Computed values

| compound | symmetry | case | experimental value | method | remark | result |
|---|---|---|---|---|---|---|
| Sc2LuAlO6 | P-6m2 | +3% uniaxial strain along [0001] | - | GGA-PBEsol | - | volume per atom 12.1 Å³ per atom |
| NaMnZrF7 | Cmcm | - | - | PBE+U | - | lattice parameter a 6.781 Å; b-axis length 10.71 Å; unit-cell edge length c 8.252 Å |
| Al2NP | P4/mmm | - | - | GGA-PBEsol | - | E_f -0.28 eV per atom |
| Zr4SiGe3 | Pmm2 | - | - | PET-OMat-S (machine-learned potential) | - | E_f -0.57 eV per atom |
| Mn2FeNi9 | Cmmm | +2% biaxial strain in the (001) plane | - | GGA-PBEsol | - | longest Ni–X distance (X = first-shell neighbor) 2.549 Å; strain perpendicular to the (001) plane -2.281 % |
| SnPbGe2 | Pmn2_1 | -1% biaxial strain in the (001) plane | - | GGA-PBEsol | - | volume per atom 29.9 Å³ per atom |
| CaCl2 | - | sheet, +1.5% uniaxial strain in its plane, at right angles to a shortest lattice vector | - | GGA-PBEsol | - | ionisation energy 8.14 eV |
| Zn6S3SeTe2 | P3m1 | +1.6% biaxial strain in the (0001) plane | - | MACE-MPA-0+D3(BJ) (machine-learned potential) | - | strain energy Es 3.949 meV/atom; average in-plane normal stress (+ tensile, − compressive) 1.691 GPa |
| MgZnO2 | R-3m | -1% uniaxial strain along [1-100] | - | GGA-PBEsol | - | lowest Γ-point phonon frequency excluding acoustic modes (imaginary reported as negative) 159.9 1/cm |
| ilmenite sodium antimonate | R-3 | +2.4% biaxial strain in the (0001) plane, other dimensions held | - | GGA-PBE | - | average nearest-neighbor distance ⟨dNN⟩ 2.109 Å; shortest Sb nearest-neighbour distance 2.039 Å; longest Sb–X distance (X = first-shell neighbor) 2.063 Å |
| Na6CS | P-6m2 | - | - | GGA-PBEsol | - | volume per atom 21.2 Å³ per atom |
| Ga2AlN3 | R3 | +2.4% biaxial strain in the (0001) plane | - | GGA-PBE | - | strain energy Es 16.15 meV/atom; average in-plane normal stress (+ tensile, − compressive) 9.088 GPa |
| Be4AgZn | F-43m | - | - | PET-OMat-S (machine-learned potential) | - | lowest Γ-point phonon frequency excluding acoustic modes (imaginary reported as negative) 157.8 1/cm |
| YScAlN3 | P3m1 | - | - | GGA-PBEsol | - | E_f -1.60 eV per atom |
| In5ScN6 | P31m | - | - | WC | - | mh* (harmonic average over directions) 0.373 mₑ |
| BaCaTi2O6 | Fm-3m | +2.4% biaxial strain in the (001) plane | - | GGA-PBEsol | - | calculated smallest valence-to-conduction band gap at the same k-point 1.656 eV |
| InAlO3 | R32 | -1.5% uniaxial strain along [1-100] | - | SevenNet-0 (machine-learned potential) | - | strain energy Es 1.695 meV/atom; uniaxial normal stress (compression negative) -3.311 GPa |
| CrMoO6 | - | two-dimensional crystal, +0.5% biaxial strain in its plane | - | LDA | - | mh* (harmonic average over directions) 1.085 mₑ; strain energy Es 0.328 meV/atom; average in-plane stress (tensile positive) 0.622 N/m |
| SiGeN2O | P2_1 | - | - | HSE06@PBE | - | calculated smallest valence-to-conduction band gap at the same k-point 5.413 eV |
| gamma′-tetranickel nitride | - | - | - | LDA (VWN) | - | average DOS within approximately ±0.2 eV of the Fermi level 1.581 states/eV per atom; spin polarisation in the vicinity of the Fermi level -39.08 %; largest atomic spin magnetic moment 0.586 μB |
| NiAs-type nickel monosulfide | - | - | volume = 13.60 Å³/atom (diffraction) | GGA-PBE | - | volume per atom 13.4 Å³ per atom |
| GeSiO4 | P2 | -1.5% uniaxial strain along [001], other dimensions held | - | rigid-ion Morse (force field) | - | strain energy Es 0.635 meV/atom; uniaxial normal stress (compression negative) -0.942 GPa |
| MoSeTe | - | sheet | - | r²SCAN | doubtful | electron affinity χ 4.40 eV |
| Cd3ZnS2Se2 | R3m | +3% biaxial strain in the (11-20) plane | - | GGA-PBEsol | - | strain perpendicular to the (11-20) plane -2.784 % |
| CdHg5S6 | Pm | -0.75% biaxial strain in the (001) plane | - | PET-OMat-S (machine-learned potential) | - | strain energy Es 0.802 meV/atom; average in-plane normal stress (+ tensile, − compressive) -0.667 GPa |
| Ta2NbN3 | Cm | -1.6% biaxial strain in the (001) plane | - | LDA | - | strain energy Es 13.88 meV/atom; average in-plane normal stress (+ tensile, − compressive) -13.66 GPa |
| TaWMo6 | Pm | +1% biaxial strain in the (001) plane, other dimensions held | - | GGA-PBEsol | - | average DOS within approximately ±0.2 eV of the Fermi level 0.553 states/eV per atom; strain energy Es 5.551 meV/atom; average in-plane normal stress (+ tensile, − compressive) 6.007 GPa |
| NbWTi2O8 | Immm | - | - | LDA | - | volume per atom 10.8 Å³ per atom |
| PtSi | Pnma | at 12 GPa | PtSi (Pnma) at ambient pressure: volume = 14.95 Å³/atom (diffraction) | GGA-PBEsol | - | volume per atom 14.1 Å³ per atom |
| Mg2Cd2Se3Te | P3m1 | +2.4% biaxial strain in the (0001) plane | - | SevenNet-0+D3(BJ) (machine-learned potential) | - | volume per atom 29.6 Å³ per atom |
| SnGeSe4 | P2/m | +1% uniaxial strain along [001] | - | PBE+D3(BJ) | - | lattice parameter a 5.898 Å; b-axis length 3.713 Å; unit-cell edge length c 6.530 Å; density ρ 5.890 g/cm³; average nearest-neighbor distance ⟨dNN⟩ 2.624 Å; shortest Ge nearest-neighbour distance 2.602 Å |
| Pb2SnTiO6 | P4mm | - | - | r2SCANh | - | calculated smallest valence-to-conduction band gap at the same k-point 3.538 eV |